Calculated properties

[BEEF-vdW] monoclinic MoF5 (molybdenum(V) fluoride) in C2/m: cell parameter a = 9.836 angstrom, b = 14.536 angstrom, lattice parameter c = 5.355 angstrom, β angle = 93.73 degrees; vs experiment: a = 9.65, b = 14.245, c = 5.31 Å (293 K, powder XRD, on the paper's own axes)
[PBE0] LiF (lithium fluoride): low-frequency dielectric constant = 9.9; vs experiment: static permittivity 9.1 (single crystal, 298 K, 1 kHz to 10 GHz)